## BaLa2ZrO6 in P21/c
DFT-PBEsol results
remark: doubtful
hole effective mass mh* harmonically averaged over directions: 3.017 m_e

## Ga5PAs4 in I-4, +0.75% biaxial strain in the (001) plane
PBE0 results
computed min. direct gap: 1.804 eV
measured: unstrained Ga5PAs4 (alloy, F-43m): band gap = 1.62 eV (300 K)

## ScAlNb2O8 in C222
GLLB-SC results
computed min. direct gap: 4.038 eV

## cupric oxide in No. 131, -2% uniaxial strain along [110]
DFT-PBE results
volume: 11 Å³ per atom
measured: unstrained CuO (C2/c): volume = 10.13 Å³/atom (diffraction)

## RuAl2 in I4/mmm
r2SCAN+rVV10 results
volume: 14 Å³ per atom

## Sn5S3Se7 in P3m1
SevenNet-0+D3(BJ) (machine-learned potential) results
G_VRH: 14.35 GPa
Hill Young's modulus EH: 38.42 GPa
elastic constant C11: 91.22 GPa
elastic constant C12: 38.97 GPa
elastic constant C13: 23.17 GPa
elastic constant C33: 41.26 GPa

## pyrochlore Mn2In2O7, no spin
LDA+U results
ΔE vs. FM start: 2785 meV per Mn atom

## ordered NiGe0.125Si0.875 in No. 8
SevenNet-0 (machine-learned potential) results
heat of formation: -0.5 eV/atom

## TiSiC2 in P-4m2
MACE-MPA-0 (machine-learned potential) results
heat of formation: 0.0 eV/atom

## MnPtNiIn in F-43m
DFT-PBEsol results
volume: 15 Å³ per atom

## Cs2SiS4 in No. 12
DFT-PBEsol results
computed min. direct gap: 2.583 eV

## Mo2W5 in No. 139
DFT-PBEsol results
volume: 16 Å³ per atom

## B2 ZrCu, -1.5% biaxial strain in the (111) plane
DFT (LDA) results
cell parameter a: 3.177 angstrom
theoretical density: 8.022 g/cm^3
average nearest-neighbor distance ⟨dNN⟩: 2.732 angstrom
minimum first-shell distance around Cu: 2.732 angstrom
first-shell Cu bond distance (max.): 2.807 angstrom
measured: unstrained ZrCu (amorphous, metallic glass): density = 7.33 g/cm³; unstrained ZrCu (Pm-3m): a = 3.256 Å (reference value quoted for comparison with XRD)

## In2AlAs3 in P3m1, on the lattice of In2AlSb3
PET-OMat-S (machine-learned potential) results
bulk modulus B: 16 GPa

## β-NaS in P63/mmc, +1% biaxial strain in the (0001) plane
CHGNet 0.3.0 (machine-learned potential) results
ΔE vs. the undeformed cell: 0.473 meV/atom
average in-plane normal stress (+ tensile, − compressive): 0.311 GPa

## AuCo4InS8 in F-43m, at 4 GPa
PET-OMAD-S (machine-learned potential) results
volume: 16 Å³ per atom

## ordered Mg0.75Zn0.25S in No. 12, -2.4% biaxial strain in the (010) plane
PET-OMat-S (machine-learned potential) results
ΔE vs. the undeformed cell: 10.53 meV/atom
average in-plane normal stress (+ tensile, − compressive): -4.090 GPa

## ordered Ga0.5Al0.5Bi in No. 115
DFT (LDA) results
computed E_gap: 0.0 eV

## Ta3WS7Se in No. 156
DFT-PBE results
remark: doubtful: it includes the strain energy of another functional's geometry
heat of formation: -1.0 eV/atom

## ScTlS2 in No. 194, +1% biaxial strain in the (0001) plane
hybrid DFT (HSE06) results
computed min. direct gap: 2.479 eV

## SnSi2CGe2 in No. 156
RPBE results
remark: doubtful: it includes the strain energy of another functional's geometry
heat of formation: 0.3 eV/atom

## Hf2N2O in No. 13
DFT (r2SCAN) results
cell parameter a: 5.778 angstrom
lattice constant b: 5.457 angstrom
c: 7.875 angstrom
theoretical density: 10.76 g/cm^3
average nearest-neighbor distance ⟨dNN⟩: 2.078 angstrom
conventional unit-cell parameter β: 94.70 °

## In2Zn3Te6 in No. 156
SevenNet-l3i5+D3(BJ) (machine-learned potential) results
bulk modulus B: 39 GPa

## Mn2HgSeTe2 in No. 156
SevenNet-l3i5 (machine-learned potential) results
remark: not the ground state
lowest ω_opt(Γ) (< 0 if imaginary): 24.50 cm^-1